Calculated properties

## GeSe (germanium monoselenide), atomically thin sheet, bilayer, 0° twist, Ge atop Ge
PBE+SOC results
remark: doubtful
valence band maximum below the vacuum level: 5.46 eV

## LaScNb2O8 (space group Cm)
GGA-PBEsol results
theoretical density: 5.193 g cm⁻³
mean NN distance: 1.964 Å
lattice parameter a: 14.92 Å
length of lattice vector b: 3.880 Å
lattice constant c: 5.514 Å
β (conventional cell): 94.36 deg

## Ga2SeS, atomically thin sheet, parallel bilayer, Se-on-Ga stacking
PBE+D3(BJ) results
remark: doubtful
valence band maximum below the vacuum level: 5.97 eV

## Pd4SnPbGe2 (space group Pm), 1/1 superlattice
GGA-PBE results
remark: doubtful: it includes the strain energy of another functional's geometry
enthalpy of formation: -0.41 eV/atom

## WS2 (tungsten disulphide), atomically thin sheet, double layer, interlayer rotation 180°, S–S eclipsed across the interface
PBE+D3(BJ) results
bilayer E_bind per unit area: 0.366 J m⁻²

## InGaS2, atomically thin sheet, parallel bilayer, S-on-Ga stacking
GGA-PBE results
calculated minimum direct band gap: 1.425 eV

## MoWGe2Si2 (space group Aem2), 2/2 superlattice
GGA-PBEsol results
electronic DOS in a window of about ±0.4 eV centered on the Fermi energy: 0.183 states/eV per atom

## Zr2GeSiS2 (space group P-4m2)
r²SCAN results
remark: doubtful: it includes the strain energy of another functional's geometry
enthalpy of formation: -1.35 eV/atom

## Tl2O (thallous oxide), atomically thin sheet, bilayer, 0° twist, Tl atop Tl
HSE06@PBE results
valence band maximum below the vacuum level: 5.12 eV

## L21 Ni2MnIn
GGA-PBEsol results
electronic DOS in a window of about ±0.4 eV centered on the Fermi energy: 0.675 states/eV per atom
spin polarization around the Fermi energy: -31.05 %
maximum spin magnetic moment on a single atom: 3.462 μ_B
observed: ordered moment = 3.7 μB (for Mn, 15 K, XMCD)

## Bi2SeTe2, atomically thin sheet, bilayer, 0° twist, Te atop Te
LDA results
bilayer E_bind per unit area: 0.304 J m⁻²

## GeSiAs2O (space group Cc)
MACE-MPA-0 (machine-learned potential) results
volume: 21.8 A^3/atom

## Zr2CN (space group P4/nmm)
MACE-MPA-0 (machine-learned potential) results
volume: 12.7 A^3/atom

## Y2Fe2CuNi6Pt (space group P-6m2), 1 + 1 superlattice
GGA-PBEsol results
electronic DOS in a window of about ±0.4 eV centered on the Fermi energy: 0.963 states/eV per atom
spin polarization around the Fermi energy: -41.29 %
maximum spin magnetic moment on a single atom: 2.611 μ_B

## Cd3ZnS2Te2 (space group Pm)
WC results
remark: doubtful: the gap is so narrow that the bands may be inverted
CBM effective mass: 0.07 m0

## In2Al2SbAsP2 (space group Pmm2), 1/1 superlattice
LDA results
Voigt–Reuss–Hill shear modulus: 34.60 GPa
Hill Young's modulus EH: 88.71 GPa